Computed values

NbReSi4 (C2/m, #12) by DFT-PBE => volume per atom 13.9 Å^3/atom
GaAl3N4 (P3m1, #156) by PET-OMat-S (machine-learned potential) => volume per atom 10.9 Å^3/atom
Sb2Se2Te (R3m, #160) by PBE+D3 => volume per atom 28.8 Å^3/atom; vs experimental value: volume = 28.79 Å³/atom (diffraction)
delafossite InCuO2 by SevenNet-0+D3(BJ) (machine-learned potential) => volume per atom 13.9 Å^3/atom; vs experimental value: volume = 13.60 Å³/atom (diffraction)
rock salt TlBr by PET-MAD-S 1.6 (machine-learned potential) => volume per atom 37.2 Å^3/atom; vs experimental value: TlBr (Pm-3m): volume = 31.52 Å³/atom (diffraction)
scheelite-type CaZnF4 by DFT-PBEsol => volume per atom 12.6 Å^3/atom; vs experimental value: volume = 13.00 Å³/atom (diffraction)
InAlN2 (P3m1, #156) by DFT-PBEsol => volume per atom 12.9 Å^3/atom
Ti2Br3Cl5 (P1) by PET-MAD-S 1.6+D3(BJ) (machine-learned potential) => volume per atom 26.8 Å^3/atom
Ni3Fe (Pmmn, #59) by SevenNet-l3i5 (machine-learned potential) => volume per atom 10.9 Å^3/atom; vs experimental value: Ni3Fe (Pm-3m): volume = 11.14 Å³/atom (diffraction)
FePt (R-3m, #166) by EAM (force field) => volume per atom 12.6 Å^3/atom; vs experimental value: FePt (P4/mmm): volume = 13.80 Å³/atom (diffraction)
Hf3CN2 (I4/mmm) by DFT-PBE => volume per atom 12.0 Å^3/atom
B3 AlAs by DFT-PBEsol => volume per atom 22.9 Å^3/atom; vs experimental value: volume = 22.67 Å³/atom (diffraction)
Ti2VMoSi8 (C222) by DFT-PBEsol => volume per atom 13.3 Å^3/atom
CuAu-I-type PtMn by SevenNet-0 (machine-learned potential) (remark: not the ground state) => volume per atom 15.2 Å^3/atom; vs experimental value: volume = 13.79 Å³/atom (diffraction)
K (Im-3m, #229) by optB88-vdW => volume per atom 61.8 Å^3/atom; vs experimental value: volume = 71.77 Å³/atom (66 K, diffraction)
ZrHfSi2 (P21/m) by DFT-PBEsol => volume per atom 17.0 Å^3/atom